{"formula": "SnSi3", "sg": "R3", "xc": "r²SCAN+rVV10", "remark": "doubtful: it includes the strain energy of another functional's geometry", "formation energy [eV/atom]": 0.12}
{"formula": "AlNi", "sg": "R-3m", "xc": "GGA-PBE", "density of states within about 0.2 eV of the Fermi energy [states/eV per atom]": 0.392, "avg. Fermi velocity vF [10⁵ m/s]": 6.418}
{"formula": "CaSrZrSnO6", "sg": "F-43m", "xc": "GGA-PBEsol", "formation energy [eV/atom]": -2.80}
{"formula": "CsCl-type RuSi", "sg": "Pm-3m", "xc": "revPBE", "remark": "doubtful", "density of states within about 0.2 eV of the Fermi energy [states/eV per atom]": 0.138}
{"formula": "Ge3Si3C2", "sg": "P3m1", "xc": "GGA-PBE", "density of states within about 0.2 eV of the Fermi energy [states/eV per atom]": 0.194}
{"formula": "K2Se3", "sg": "Cmc2_1", "xc": "CHGNet 0.3.0 (machine-learned potential)", "remark": "doubtful: it relaxed to a cell whose proportions differ from the given one's by over 8%", "volume [Å^3/atom]": 33.7, "experiment": "volume 30.89 Å³/atom (diffraction)"}
{"formula": "TiCoCuAl", "sg": "P4mm", "case": "+1% [100] uniaxial strain", "xc": "r²SCAN", "density of states within about 0.2 eV of the Fermi energy [states/eV per atom]": 0.649, "avg. Fermi velocity vF [10⁵ m/s]": 3.078, "elastic strain energy [meV/atom]": 0.799, "uniaxial normal stress (compression negative) [GPa]": 1.801}
{"formula": "SnCdSSe", "case": "2D sheet, -1.6% in-plane biaxial strain", "xc": "GGA-PBEsol", "elastic strain energy [meV/atom]": 2.615, "avg. in-plane σ2D (tension > 0) [N/m]": -0.476}
{"formula": "LiOH", "sg": "P4/nmm", "case": "biaxially strained by +2% in the (001) plane", "xc": "r²SCAN+D4", "calculated electronic band gap [eV]": 4.82}
{"formula": "Pt7Si4", "sg": "Imm2", "xc": "GGA-PBEsol", "d_max from Pt to its first coordination shell [angstrom]": 2.953}
{"formula": "Pb3Fe2Si4O14", "sg": "P321", "xc": "r²SCAN", "net magnetization [μB/atom]": 0.00}
{"formula": "HfZrO4", "sg": "R-3m", "xc": "r²SCAN", "remark": "doubtful: it includes the strain energy of another functional's geometry", "formation energy [eV/atom]": -3.70}
{"formula": "CdGeN2", "sg": "P3m1", "case": "ε_biax = +3% in the (0001) plane, all other strains zero", "xc": "GGA-PBE", "nearest-neighbor distance averaged over all atoms [angstrom]": 1.978}
{"formula": "NiAs-type AlAs", "sg": "P63/mmc", "xc": "GGA-PBEsol", "density [g/cm³]": 4.679, "nearest-neighbor distance averaged over all atoms [angstrom]": 2.625, "lattice parameter a [angstrom]": 3.739, "length of lattice vector c [angstrom]": 5.975, "shortest interatomic distance involving Al [angstrom]": 2.625, "experiment": "AlAs (cubic, F-43m): density 3.76 g/cm³ (300 K)"}
{"formula": "Bi4SeS5", "sg": "P21/m", "xc": "vdW-DF-cx", "volume [Å^3/atom]": 25.0}
{"formula": "MgTe", "sg": "P63mc", "case": "at 4.5 GPa", "xc": "GGA-PBE", "volume [Å^3/atom]": 31.0}
{"formula": "SiGe11", "sg": "P3m1", "xc": "HSE", "remark": "doubtful: the step to a band edge, which was taken from another method's bands, may not hold here", "calculated Eg (direct) [eV]": 0.167}
{"formula": "NbZrC2", "sg": "R-3m", "xc": "SCAN", "density of states within about 0.2 eV of the Fermi energy [states/eV per atom]": 0.307, "avg. Fermi velocity vF [10⁵ m/s]": 6.587}
{"formula": "CuPt-ordered InGaP2", "xc": "GGA-PBE", "lattice parameter a [angstrom]": 4.053, "length of lattice vector c [angstrom]": 19.93, "density [g/cm³]": 4.331, "nearest-neighbor distance averaged over all atoms [angstrom]": 2.434, "shortest bond length from In to its first coordination sphere [angstrom]": 2.525, "d_max from In to its first coordination shell [angstrom]": 2.576}
{"formula": "Cs2SnGeI6", "sg": "P4/m", "xc": "GGA-PBE", "directionally averaged hole effective mass (harmonic mean) [m0]": 0.079}
{"formula": "Bi2O2Se", "sg": "I4/mmm", "xc": "SCAN", "calculated electronic band gap [eV]": 0.74}
{"formula": "In5AlN6", "sg": "P31m", "xc": "r²SCAN", "calculated electronic band gap [eV]": 0.52}
{"formula": "Pb2SeTe", "sg": "P3m1", "xc": "GGA-PBEsol", "density [g/cm³]": 6.671, "nearest-neighbor distance averaged over all atoms [angstrom]": 3.006, "lattice parameter a [angstrom]": 5.286, "length of lattice vector c [angstrom]": 6.388, "average Pb-site bond length (4 nearest neighbors) [angstrom]": 3.053}
{"formula": "ScPb2NbO6", "sg": "Pmm2", "xc": "MACE-MPA-0 (machine-learned potential)", "remark": "without LO-TO splitting", "highest-frequency Γ mode without LO–TO splitting [cm-1]": 708}
{"formula": "Pb2SSe", "sg": "Pmm2", "xc": "revPBE", "remark": "doubtful", "average electron effective mass [m0]": 0.15}
{"formula": "Ta2TiC2Si", "sg": "I4mm", "xc": "GGA-PBEsol", "density of states within about 0.2 eV of the Fermi energy [states/eV per atom]": 0.260, "directionally averaged bare plasma frequency [eV]": 2.557, "ab-plane unscreened plasma frequency [eV]": 3.080, "orientationally averaged ρλ figure of merit [10⁻¹⁶ Ω m²]": 32.84, "resistivity–mean free path product in the basal plane [10⁻¹⁶ Ω m²]": 22.83}
{"formula": "MnNiP", "sg": "P-62m", "xc": "GGA-PBE", "density of states within about 0.2 eV of the Fermi energy [states/eV per atom]": 0.644, "spin polarisation of the electronic states near the Fermi level [%]": -55.16, "maximum atom-resolved spin moment [Bohr magnetons]": 2.434}
{"formula": "NbWS2Se2", "sg": "P3m1", "case": "ε_biax = +3% in the (0001) plane, all other strains zero", "xc": "LDA", "density of states within about 0.2 eV of the Fermi energy [states/eV per atom]": 0.499}
{"formula": "HfZr2Ti2N5", "sg": "Immm", "xc": "GGA-PBE", "density of states within about 0.2 eV of the Fermi energy [states/eV per atom]": 0.376}
{"formula": "Sr2HfZrO6", "sg": "Pmm2", "xc": "MACE-MPA-0 (machine-learned potential)", "volume [Å^3/atom]": 14.6}
{"formula": "θ-Al2O3", "xc": "PW91", "frequency of the lowest Γ-point optical mode (negative values denote imaginary frequencies) [cm-1]": 176.8}
{"formula": "Ni2Si", "sg": "P-62m", "xc": "GGA-PBEsol", "volume [Å^3/atom]": 10.7, "experiment": "Ni2Si (P63/mmc): volume 10.22 Å³/atom (diffraction)"}